Ta2N3 (P-4m2) was studied in PBE, where its net spin moment equals 0.00 Bohr magnetons per atom. Within r2SCAN, RhO2H (rhodium oxyhydroxide) (P212121) is found to have an enthalpy of formation of -1.03 eV/atom. Gd(OH)3·H2O (P21) (compare: mixture) was studied in PBEsol, where its PBEsol equilibrium volume equals 8.20 Å³ per atom, its PBEsol formation enthalpy ΔHf at 0 K equals -1.722 eV/atom and its largest atomic magnetic moment calculated with the PBEsol functional equals 6.84 μB. RaLuCuSe3 (Cmcm) was studied in DD-r²SCANH with spin-orbit coupling, where its lowest direct band-to-band transition energy minus band gap in DD-r2SCANH equals 0.27 eV. MgZnHf2N4 (Pm) was studied in HSE06, where its calculated smallest direct band-gap energy Eg,dir equals 3.35 eV. Within r²SCAN+U fit to orders, mean field, AcMoO3 (Pnma) (transition: Néel) is found to have a mean-field Néel temperature T_N from energy mapping of 476 K. LuPb3 (Pm-3m) was studied in r2SCAN, where its enthalpy of formation equals -0.22 eV/atom. RbCdAs (P-6m2) was studied in HSEsol, where its net spin moment equals 0.00 Bohr magnetons per atom. Within a study of an altermagnet's splitting in HSE06 (with r²SCAN+U+rVV10's k-mesh correction), CsCrCl3 (cesium chromium trichloride) (Cc) is found to have an average altermagnetic spin splitting (HSE06) of 0.046 eV. LaThAl2 (P21/m) was studied in r2SCAN, where its enthalpy of formation equals -0.37 eV/atom. Experimentally, AgBiTe2 (P-3m1) has a volume of 29.89 Å³/atom (diffraction). Within HSEsol, AgBiTe2 (P3221) is found to have a mean atomic volume of 28.5 Å³ per atom. GdCo3B2 (P6/mmm) was studied in r2SCAN, where its enthalpy of formation equals -0.35 eV/atom. LuPd2Ga (Fm-3m) was studied in PBE, where its ρ equals 10.81 g cm⁻³, its cohesive energy (E_coh) equals 4.37 eV/atom and its total density of states (TDOS) at EF equals 0.47 per eV per atom. GaVO4 (gallium vanadate) (Cmcm) (non-spin-polarized) was studied in r2SCAN, where its enthalpy of formation equals -2.33 eV/atom. NaAgFe2Se4 (Cm) was studied in r²SCAN+rVV10, where its largest local moment equals 3.44 μB, its magnetisation μ0M equals 0.00 T and its energetic preference for ferromagnetism over the lowest-lying alternative ordering equals -379.4 meV per magnetic atom. Tl2Pb3Se4 (P-3m1) was studied in r2SCAN, where its ρ equals 8.10 g cm⁻³, its E_hull (compound itself excluded from the hull) equals -2 meV atom⁻¹ and its cohesive energy (E_coh) equals 3.13 eV/atom. C15 YIr2 (Fd-3m) was studied in PBE, where its rigidity modulus equals 88.2 GPa and its elastic modulus equals 230 GPa. FrBHBr3 (Pnma) was studied in r²SCAN+rVV10, harmonic, where its minimum optical phonon frequency at q = 0 (r2SCAN, imaginary given as negative) equals 19 cm^-1, its frequency of the top phonon branch at Γ at the r2SCAN level, ignoring LO-TO splitting equals 2683 cm^-1, its lowest wavenumber of the cell-doubling phonons calculated with r2SCAN (negative if imaginary) equals 4 cm^-1, its largest imaginary phonon frequency (r2SCAN, given as negative, 0 if none) equals 0 cm^-1, its maximum phonon frequency (r2SCAN) equals 2684 cm^-1 and its mode-averaged phonon frequency ω_avg from the r2SCAN meta-GGA equals 391 cm^-1. In the lab, Cs4Fe3F10 (Cmce) shows a volume of 19.10 Å³/atom (diffraction). Within r²SCAN+U, Cs4Fe3F10 (Cmce) is found to have a mean atomic volume of 18.9 Å³ per atom. Ca3Ni4Ga4 (I-43m) was studied in r2SCAN, where its mean atomic volume equals 17.9 Å³ per atom. double perovskite Sr2InSbO6 was studied in r2SCAN, where its mean atomic volume equals 13.4 Å³ per atom. LiBaF3 (P63/mmc) was studied in r2SCAN, where its enthalpy of formation equals -3.79 eV/atom. Within HSEsol, Cs2MgBr4 (P21/m) is found to have a calculated E_gap of 5.16 eV. Se2S10 (Pnnm) was studied in r²SCAN+rVV10, where its net spin moment equals 0.00 Bohr magnetons per atom.